## C11b PdTi2
GGA-PBEsol results
average volume per atom: 15.5 Å³/atom
experiment: volume = 16.00 Å³/atom (diffraction)

## TaB2F8 (space group C2/m, no. 12)
rev-vdW-DF2 results
average volume per atom: 13.7 Å³/atom

## MoCoSe4 (space group P2/c, no. 13)
PET-OMat-S (machine-learned potential) results
average volume per atom: 18.7 Å³/atom

## LiIn3 (space group Pm-3m)
SevenNet-l3i5 (machine-learned potential) results
average volume per atom: 23.9 Å³/atom

## GaNaS2 (space group I-42d, no. 122)
PET-OMAD-S (machine-learned potential) results
average volume per atom: 22.6 Å³/atom

## Au4Zn2Al (space group I4/mmm)
AM05 results
remark: doubtful: it relaxed to a cell whose proportions differ from the given one's by over 8%
average volume per atom: 16.5 Å³/atom

## Co2FeB (space group Pnma, no. 62), -1.2% isotropic strain within the (010) plane
PET-OMat-S (machine-learned potential) results
average volume per atom: 9.4 Å³/atom

## Ag2BaGeS4 (space group I222, no. 23)
DFT-LDA results
average volume per atom: 22.2 Å³/atom
experiment: Ag2BaGeS4 (I-42m): volume = 23.36 Å³/atom (diffraction)

## CrHgF6 (space group R-3, no. 148)
r²SCAN results
average volume per atom: 13.3 Å³/atom
experiment: volume = 13.54 Å³/atom (diffraction)

## C4H6N2O4 (space group P-1, no. 2), pressure: 2 GPa
r2SCAN+D3(BJ)-ATM results
average volume per atom: 8.0 Å³/atom
experiment: C4H6N2O4 (P-1) at ambient pressure: volume = 9.08 Å³/atom (150 K, diffraction)

## Ti3TaTl2C2 (space group P3m1), at 1.5 GPa
GGA-PBEsol results
average volume per atom: 14.9 Å³/atom

## CrNb3C3 (space group R3m, no. 160), +1.5% isotropic strain within the (0001) plane
PET-MAD-S 1.6 (machine-learned potential) results
average volume per atom: 11.8 Å³/atom

## In5BN5P (space group Cm, no. 8)
r²SCAN results
average volume per atom: 15.4 Å³/atom

## LaCsO2 (space group R-3m, no. 166)
MACE-MPA-0 (machine-learned potential) results
average volume per atom: 21.8 Å³/atom

## CAl4Cl6O (space group R3m, no. 160), pressure: 2 GPa
r2SCAN+D3(BJ) results
average volume per atom: 23.4 Å³/atom

## MoTi5 (space group P-3m1, no. 164)
HSE results
average volume per atom: 16.5 Å³/atom

## SnHg2GeAs3P (space group P1, no. 1)
GGA-PBEsol results
average volume per atom: 25.9 Å³/atom

## Y3Pd3CdPb2 (space group Amm2)
r²SCAN results
average volume per atom: 22.3 Å³/atom

## W3Ti2Ta3 (space group Immm, no. 71)
PET-OMat-S (machine-learned potential) results
average volume per atom: 17.1 Å³/atom

## Fe4TaHf3 (space group P4/mmm, no. 123)
GGA-PBEsol results
average volume per atom: 14.5 Å³/atom

## GaAl6P4As3 (space group R3m, no. 160), +1.6% isotropic strain within the (0001) plane
GFN1-xTB (tight binding) results
average volume per atom: 22.2 Å³/atom

## L10 PtCo (space group P4/mmm, no. 123), -2.25% isotropic strain within the (001) plane
OFR2 results
average volume per atom: 12.7 Å³/atom
experiment: unstrained PtCo (P4/mmm): volume = 13.34 Å³/atom (diffraction)

## CuRuW (space group I4mm, no. 107), -1% isotropic strain within the (110) plane
r²SCAN results
average volume per atom: 13.6 Å³/atom

## PdPtBa2Ge4 (space group Amm2, no. 38)
MACE-MPA-0 (machine-learned potential) results
average volume per atom: 24.2 Å³/atom

## Zn2Sr2As3 (space group C2/m, no. 12)
GGA-PBEsol results
average volume per atom: 23.3 Å³/atom
experiment: volume = 23.86 Å³/atom (173 K, diffraction)

## PdCr2Se6 (space group P-31m, no. 162), pressure: 2 GPa
MS-B86bl results
average volume per atom: 20.4 Å³/atom

## ZrTiLa4O10 (space group Amm2, no. 38)
GGA-PBEsol results
average volume per atom: 16.8 Å³/atom

## 1T''-NbTe2, -1% isotropic strain within the (100) plane
r²SCAN results
average volume per atom: 27.3 Å³/atom
experiment: unstrained NbTe2 (C2/m): volume = 26.20 Å³/atom (diffraction)

## C18H4I4N4S4 (space group P-1), at 4 GPa
rVV10 results
average volume per atom: 13.4 Å³/atom

## CCl3F3Ge (space group C2/m)
DFT-LDA results
average volume per atom: 18.6 Å³/atom

## Ni3CoGe2 (space group P4mm, no. 99)
GGA-PBEsol results
average volume per atom: 11.8 Å³/atom

## Ni6PtPd3 (space group Pm, no. 6), Pm configuration, 18% heteroatomic pairs
r²SCAN results
average volume per atom: 12.6 Å³/atom